{"formula": "B1 rubidium hydride", "expt.": "optical gap 4.91 eV (at an unstated temperature, by optical transmission)", "xc": "GW (G0W0 from PBE)", "calculated E_g [eV]": 5.26}
{"formula": "TiSnSe4", "case": "two-dimensional structure, in-plane ε_xx = ε_yy = -1.5%", "xc": "PET-OMat-S (machine-learned potential)", "remark": "without LO-TO splitting", "highest phonon wavenumber at q = 0 (without LO–TO splitting) [cm⁻¹]": 276}
{"formula": "PbSi5Ge6", "sg": "P3m1", "case": "-1.5% uniaxial strain along [0001]", "xc": "r2SCAN", "average DOS within approximately ±0.4 eV of the Fermi level [states/eV per atom]": 0.098, "E_strained − E_unstrained [meV/atom]": 2.818, "stress along the uniaxial loading direction (positive for tension) [GPa]": -2.438}
{"formula": "ZrMoN2", "sg": "C2/m", "case": "(001) plane strained biaxially by +1.6%, remaining dimensions unchanged", "xc": "PBEsol", "average in-plane stress (σ_xx + σ_yy)/2 (tensile > 0) [GPa]": 8.398}